- 3C-SiC, ε_[110] = -3%, uniaxial: GW (G₀W₀@PBE) theoretical bandgap energy 1.9 eV; vs experiment: unstrained SiC (3C, F-43m): band gap 2.2 eV (bulk)
- TiTaAl2 (No. 65): DFT-PBEsol theoretical bandgap energy 0.0 eV
- W2MoO9 (No. 65), ε_[010] = +0.75%, uniaxial: DFT-PBE theoretical bandgap energy 0.3 eV
- Sc2ZnGeO6 (No. 187): DFT-PBEsol (remark: doubtful) theoretical bandgap energy 0.2 eV
- 2H-AuAlO2 (P63/mmc): RPBE theoretical bandgap energy 0.7 eV
- KNbO3 (No. 38): GW (G₀W₀@LDA) theoretical bandgap energy 3.4 eV
- Al2AsP (No. 156): PBE+D3 theoretical bandgap energy 1.8 eV
- wurtzite GaN (No. 186), (11-20) in-plane biaxial strain of +3%: DFT-PBE theoretical bandgap energy 1.4 eV; vs experiment: unstrained GaN (2H, P63mc): band gap 3.39 eV (direct)
- CoPdPt (No. 156), constrained to the CoPdNi lattice: DFT (LDA) theoretical bandgap energy 0.0 eV
- CdI2, sheet, biaxial strain ε∥ = +0.8%: PBE+D3 theoretical bandgap energy 2.5 eV
- body-centered cubic Li, initial structure: I-43d: DFT-r2SCAN theoretical bandgap energy 0.0 eV; vs experiment: band gap 0 eV (bcc, a metal, no gap)
- ScPb2SbO6 (No. 123), ε_[110] = -2%, uniaxial: SCAN theoretical bandgap energy 2.5 eV
- cubic BaTiO3 (No. 221): DFT-r2SCAN theoretical bandgap energy 2.2 eV; vs experiment: band gap 3.41 eV (thermal gap from high-temperature equilibrium conductivity (above 600 C), conductivity minimum vs PO2)
- Ba3GeTe4 (Pm-3m): DFT-r2SCAN (remark: doubtful) theoretical bandgap energy 0.7 eV
- IrNiSi2 (Pmn21), +1.5% shear strain between [100] and [001]: DFT (LDA) theoretical bandgap energy 0.0 eV
- Janus SnSSe: PBE+D3 theoretical bandgap energy 0.9 eV; vs experiment: SnSSe (alloy, P-3m1): band gap 1.59 eV (nanostructure, diffuse reflectance)